DFT results

* orthorhombic In2Mg2Li (No. 65): r²SCAN average volume per atom 21.5 A^3/atom
* cubic HgMgCs2Br6 (No. 225): r²SCAN average volume per atom 33.2 A^3/atom
* TaGe2 (I4/mmm): r2SCAN+rVV10 average volume per atom 15.9 A^3/atom [expt.: TaGe2 (P6222): volume 15.79 Å³/atom (diffraction)]
* orthorhombic ZrBrCl2 (No. 38): rev-vdW-DF2 average volume per atom 28.1 A^3/atom
* rhombohedral WNbNaO6 (No. 146): r²SCAN average volume per atom 12.8 A^3/atom
* hexagonal RuZrSi (No. 189): r2SCAN+rVV10 average volume per atom 15.8 A^3/atom [expt.: volume 15.78 Å³/atom (diffraction)]
* tetragonal ThAu2LaN2 (No. 99): r²SCAN average volume per atom 21.6 A^3/atom
* monoclinic Pd2MgCa2 (No. 12): r²SCAN average volume per atom 23.5 A^3/atom
* trigonal Bi2Cd2LiRb (No. 164): GGA-PBEsol average volume per atom 30.3 A^3/atom
* Cs2Cd(SeO3)2 (R-3m): r²SCAN average volume per atom 18.8 A^3/atom [expt.: volume 18.52 Å³/atom (298 K, diffraction)]
* trigonal SnGaSr (No. 156): r²SCAN average volume per atom 28.8 A^3/atom [expt.: SnGaSr (P63/mmc): volume 27.91 Å³/atom (diffraction)]
* Rh2CdIn (R-3m): r²SCAN average volume per atom 16.3 A^3/atom
* orthorhombic PdY5Te4 (No. 63), without spin polarization: r²SCAN average volume per atom 28.0 A^3/atom
* ramsdellite-type titanium(IV) oxide: r²SCAN average volume per atom 11.3 A^3/atom [expt.: volume 11.43 Å³/atom (diffraction)]
* rhombohedral SnRa3Se3S (No. 160): r2SCAN+rVV10 average volume per atom 36.3 A^3/atom
* TlHgF2 (C2/m): rev-vdW-DF2 average volume per atom 21.4 A^3/atom
* monoclinic LaPS (No. 11): r2SCAN+rVV10 average volume per atom 23.1 A^3/atom
* orthorhombic Rh2CaO4 (No. 62): r²SCAN average volume per atom 10.8 A^3/atom [expt.: volume 10.48 Å³/atom (diffraction)]
* orthorhombic magnesium dihydride (No. 60): r2SCAN+rVV10 average volume per atom 9.9 A^3/atom [expt.: MgH2 (P42/mnm): volume 10.27 Å³/atom (diffraction)]
* hexagonal RbHgCO3F (No. 174): r²SCAN average volume per atom 16.0 A^3/atom
* Cu5P2 (Ibam): r²SCAN average volume per atom 12.4 A^3/atom
* Nb4CoSi (P4/mcc): r²SCAN average volume per atom 15.9 A^3/atom
* Zr3Ga (I-4): GGA-PBE average volume per atom 21.4 A^3/atom
* orthorhombic Bi2SnCs2 (No. 72): r²SCAN average volume per atom 50.7 A^3/atom